Computed values

Q: What does DFT (PBEsol) give for In$_\text{Al}$ in TiCuAl intermetallic (space group Imma, no. 74) (1-in-12 replacement) (remark: doubtful: it relaxed to a cell whose proportions differ from the given one's by over 8%)?
A: The DOS near E$_{F}$ (about ±0.4 eV) is 0.861 states/eV per atom, the spin polarization P close to the Fermi level is -6.92 %, the M$_{tot}$ per cell is 10.61 Bohr magnetons and the highest spin moment of any atom is 0.737 Bohr magnetons.

Task: estimate the DFT (LDA) result for As$_\text{O}$ (next to 1 Sn) in Ruddlesden-Popper barium orthostannate (1-in-20 replacement) (remark: doubtful: it includes the strain energy of another functional's geometry).
Answer: substitution energy E$_{sub}$ 6.70 eV

Task: estimate the MACE-MPA-0 (machine-learned potential) result for Co$_{3}$Cu$_{2}$ intermetallic (space group R$\bar{3}$m, no. 166).
Answer: bulk elastic modulus 177 GPa

Q: What does DFT (r2SCAN) give for Cr$_\text{V}$ in magnesium vanadium oxide MgV$_{2}$O$_{4}$ (space group I4$_{1}$/amd, no. 141) (1-in-8 replacement)?
A: The M$_{tot}$ per cell is 1 Bohr magnetons and the highest spin moment of any atom is 2.529 Bohr magnetons.

Task: estimate the r2SCAN+rVV10 result for a (001) slab of lanthanum cobalt boride LaCo$_{4}$B$_{4}$ (space group P4$_{2}$/n, no. 86) (film thickness 3.8 Å).
Answer: E$_{vac}$ − E$_{F}$ 4.35 eV

Task: estimate the r2SCAN+rVV10 result for Si$_\text{Zn}^{×}$ in ZnSiN$_{2}$ (zinc silicon nitride) (space group R3m, no. 160) (supercell size: 28 atoms, reference: pure elements).
Answer: E$_{form}$ -0.64 eV

Task: estimate the hybrid DFT (HSE06) result for v$_\text{Ti}^{×}$ (6-fold site) in titanium niobium silicide Ti$_{3}$Nb$_{3}$Si$_{4}$ (space group Amm2, no. 38) (30-site supercell).
Answer: DOS near E$_{F}$ (about ±0.4 eV) 0.370 states/eV per atom

Q: What does DFT (PBEsol) give for H$_\text{i}^{×}$ in Zr$_{4}$C$_{3}$Si (space group P6$_{3}$/mmc, no. 194) (supercell size: 64 atoms, reference: pure elements)?
A: The E$_{form}$ is 0.02 eV.

Task: estimate the hybrid DFT (HSE06) result for KHgC2N2I (space group Cmcm).
Answer: calculated largest energy gap near the Fermi level 3.601 eV and calculated energy separation between the highest filled and lowest empty states 3.601 eV

Task: estimate the r2SCAN+SOC result for La$_{2}$Pd$_{2}$Sn intermetallic (space group P4/mbm, no. 127).
Answer: average volume per atom 24.8 Å³ per atom

Task: estimate the DFT (PBEsol) result for a (100) slab of barium lanthanum oxide Ba$_{4}$LaO$_{5}$ (space group I4, no. 79) (film thickness 12.8 Å).
Answer: DOS near E$_{F}$ (about ±0.2 eV) 0.316 states/eV per atom

Q: What does mBEEF give for a (110) slab of K$_{2}$OsBr$_{6}$ (potassium hexabromoosmate) (space group C2/m, no. 12) (film thickness 11.7 Å)?
A: The highest spin moment of any atom is 1.569 Bohr magnetons.

Experimentally, undoped V2O5 (orthorhombic alpha-V2O5, Pmmn) has an optical gap of 2.47 eV (powder, UV-Vis absorption).
Task: estimate the DD-RSH-CAM result for Ag$_\text{V}$ in B-vanadium pentoxide (1-in-8 replacement) (remark: doubtful).
Answer: calculated largest energy gap near the Fermi level 1.555 eV

Q: What does DFT (PBEsol) give for ZrPdNiSn intermetallic (space group F$\bar{4}$3m, no. 216)?
A: The average volume per atom is 16.4 Å³ per atom.

Task: estimate the DFT (r2SCAN) result for Cr substituting for W in TiWCo3Al3 (space group P-4m2) (1 in 4).
Answer: substitution energy E$_{sub}$ -0.28 eV

Task: estimate the r2SCAN+rVV10 result for N substituting for O (next to 1 V) in CaV2O5 (space group Pmmn) (1 in 20) (remark: not the ground state).
Answer: substitution energy E$_{sub}$ 3.25 eV

Q: What does BEEF-vdW give for AlInB$_{4}$SbAs$_{5}$ (space group Cm, no. 8) (remark: doubtful)?
A: The DOS near E$_{F}$ (about ±0.4 eV) is 0.174 states/eV per atom.

Task: estimate the DFT (PBEsol) result for Al$_\text{Mo}^{×}$ in MoAl$_{12}$ intermetallic (space group Im$\bar{3}$, no. 204) (52-site supercell).
Answer: DOS near E$_{F}$ (about ±0.4 eV) 0.316 states/eV per atom

Q: What does PBEsol+U give for O$_\text{i}^{×}$ in Ag$_{3}$MnP$_{2}$O$_{8}$ (space group P$\bar{1}$, no. 2) (42-site supercell)?
A: The highest spin moment of any atom is 3.804 Bohr magnetons.

Task: estimate the r2SCAN+rVV10 result for a neutral B interstitial in Ta4AlSi (space group P4/mcc) (24-atom cell, from the pure elements) (remark: doubtful: it includes the strain energy of another functional's geometry).
Answer: E$_{form}$ 0.83 eV

Q: What does PET-OMat-S (machine-learned potential) give for the (001) surface of La4Ir2Rh (space group C2/m) (12.6 Å film)?
A: The surface energy is 0.47 J m⁻².

Q: What does hybrid DFT (HSE06) give for a (010) slab of Fe$_{4}$Pd$_{3}$Ni intermetallic (space group C2/m, no. 12) (film thickness 6.8 Å) (remark: doubtful: it includes the strain energy of another functional's geometry)?
A: The surface energy is 1.71 J m⁻².

Task: estimate the vdW-DF3-opt1 result for v$_\text{P}^{×}$ in CaNi$_{4}$AsP$_{2}$ (space group P4/mmm, no. 123) (32-site supercell).
Answer: DOS near E$_{F}$ (about ±0.4 eV) 0.569 states/eV per atom

Task: estimate the revPBE0+SOC result for SrPbTeO$_{6}$ (space group P312, no. 149).
Answer: calculated largest energy gap near the Fermi level 4.177 eV and calculated energy separation between the highest filled and lowest empty states 4.177 eV

Task: estimate the hybrid DFT (HSE06) result for MgHg3Zn2S6 (space group Cm).
Answer: calculated largest energy gap near the Fermi level 1.811 eV and calculated energy separation between the highest filled and lowest empty states 1.811 eV

Task: estimate the DFT (r2SCAN) result for Zr$_{4}$CuGa intermetallic (space group P4/mcc, no. 124).
Answer: DOS near E$_{F}$ (about ±0.4 eV) 1.144 states/eV per atom

Task: estimate the hybrid DFT (HSE06) result for the CdGe$_{2}$O$_{5}$(010) surface (space group P$\bar{1}$, no. 2) (film thickness 9.9 Å).
Answer: calculated minimum direct band gap 3.361 eV

Q: What does r2SCAN+SOC give for v$_\text{Ge}^{×}$ in ordered La$_{3}$Sn$_{0.5}$Ge$_{0.5}$ (space group P4/mmm, no. 123) (32-site supercell)?
A: The DOS near E$_{F}$ (about ±0.4 eV) is 1.180 states/eV per atom.

Task: estimate the DFT (LDA) result for the (100) surface of HfNiGe2 (space group Pmn21) (5.8 Å film).
Answer: DOS near E$_{F}$ (about ±0.2 eV) 0.488 states/eV per atom

Task: estimate the WC result for a (010) film of La$_{6}$AgIn$_{5}$ intermetallic (thickness ≈ 8 Å, indexed as {110} in the underlying cubic cell, Al substituted for the outermost In).
Answer: DOS near E$_{F}$ (about ±0.2 eV) 1.236 states/eV per atom

Task: estimate the HSEsol result for the yttrium scandium indium nitride YScIn$_{2}$N$_{4}$ (space group P2/m, no. 10).
Answer: calculated largest energy gap near the Fermi level 2.793 eV and calculated energy separation between the highest filled and lowest empty states 2.793 eV

Task: estimate the DFT (r2SCAN) result for the ordered Sr$_{0.5}$Ca$_{0.5}$Ga(010) surface (space group Amm2, no. 38) (film thickness 8.5 Å).
Answer: E$_{vac}$ − E$_{F}$ 2.73 eV